When ZnHg2SeTe2 (C2, #5) is calculated with HSE06, the cell volume per atom is 30.4 Å³ per atom. We ran r²SCAN on BaCa2Pb (Cmcm, #63) and found that its cell volume per atom is 40.7 Å³ per atom. When NiAl2Ru2 (P4/m, #83) is calculated with PET-OMat-S (machine-learned potential), the cell volume per atom is 13.1 Å³ per atom. We ran PET-MAD-S 1.6+D3(BJ) (machine-learned potential) on AgIn2SbTe2 (Cmc21) and found that its cell volume per atom is 34.0 Å³ per atom. We ran PBEsol on Sc4InBiN2 (Amm2, #38) and found that its cell volume per atom is 17.0 Å³ per atom. When Sr2Ca2SiGe (Imma, #74) is calculated with PBEsol, the cell volume per atom is 30.4 Å³ per atom. When TaVPt6 (Pmm2, #25) is calculated with r²SCAN, the cell volume per atom is 15.2 Å³ per atom. When In2GaSb3 (C2/m, #12) is calculated with PET-OMAD-S (machine-learned potential), the cell volume per atom is 25.9 Å³ per atom. We ran PET-OMat-S (machine-learned potential) on CdAuSn (F-43m) and found that its cell volume per atom is 24.4 Å³ per atom. When Ir2Rh2Zn2AlIn (P-42m, #111) is calculated with MACE-MPA-0 (machine-learned potential), the cell volume per atom is 14.6 Å³ per atom. When PbSn2S2Se (Cmc21, #36) is calculated with r²SCAN, the cell volume per atom is 28.1 Å³ per atom. We ran PET-OMat-S (machine-learned potential) on Rh4CoNi5 (C2/m, #12) and found that its cell volume per atom is 12.2 Å³ per atom. When AgCo4MnTe8 (F-43m, #216) is calculated with r²SCAN, the cell volume per atom is 23.5 Å³ per atom. We ran PBEsol on Cs2PdSe2 (Immm, #71) and found that its cell volume per atom is 31.1 Å³ per atom. We ran r²SCAN on HfSnO4 (P2/c) and found that its cell volume per atom is 12.1 Å³ per atom. We ran PET-OMAD-S (machine-learned potential) on Ti7Sn4 (R-3m) and found that its cell volume per atom is 18.4 Å³ per atom. We ran PBEsol on Mg2Ag3PdZn2 (Fmmm, #69) and found that its cell volume per atom is 15.8 Å³ per atom. When Ta2Mo2S7Se (Cm) is calculated with r²SCAN+D3(BJ), the cell volume per atom is 19.0 Å³ per atom. We ran PET-MAD-S 1.6 (machine-learned potential) on Zn5S2SeTe2 (Cm, #8) and found that its cell volume per atom is 23.5 Å³ per atom. When rock-salt LaAs is calculated with SevenNet-0 (machine-learned potential), the cell volume per atom is 29.5 Å³ per atom. Measurements on it find a volume of 29.09 Å³/atom (diffraction). When CoSeS (P213) is calculated with MACE-MPA-0 (machine-learned potential), the cell volume per atom is 14.9 Å³ per atom. When KLaS2 (R-3m, #166) is calculated with r²SCAN+D3(BJ), the cell volume per atom is 28.6 Å³ per atom. In experiments on it, the volume is 28.79 Å³/atom (300 K, diffraction). When Al6SO2Se6 (Imm2, #44) is calculated with r²SCAN, the cell volume per atom is 23.5 Å³ per atom. When rock-salt LuS (Fm-3m, #225) is calculated with r²SCAN, the cell volume per atom is 19.3 Å³ per atom. In experiments on it, the volume is 18.82 Å³/atom (diffraction). We ran r²SCAN on MgZn2S3 (Cmc21, #36) and found that its cell volume per atom is 20.5 Å³ per atom. We ran spline MEAM (force field) on Ta (P63/mmc, #194) and found that its cell volume per atom is 19.0 Å³ per atom. When Ta (P-421m) is measured, the volume is 18.41 Å³/atom (diffraction). We ran r²SCAN on Fr2AgAuCl6 (I4/mmm) and found that its cell volume per atom is 30.5 Å³ per atom. When In3Ga2As4Sb (R3m, #160) is calculated with PET-OMat-S (machine-learned potential), the cell volume per atom is 28.6 Å³ per atom. When ordered Cs0.6Rb0.4I (C2/m, #12) is calculated with PET-MAD-S 1.6 (machine-learned potential), the cell volume per atom is 55.2 Å³ per atom. When C15 LaCo2 is calculated with HSE06, the cell volume per atom is 18.2 Å³ per atom. We ran PBEsol on Mg2SSe (Pmn21) and found that its cell volume per atom is 24.3 Å³ per atom. We ran PBEsol on Au3CuIn (P21/c, #14) and found that its cell volume per atom is 16.8 Å³ per atom.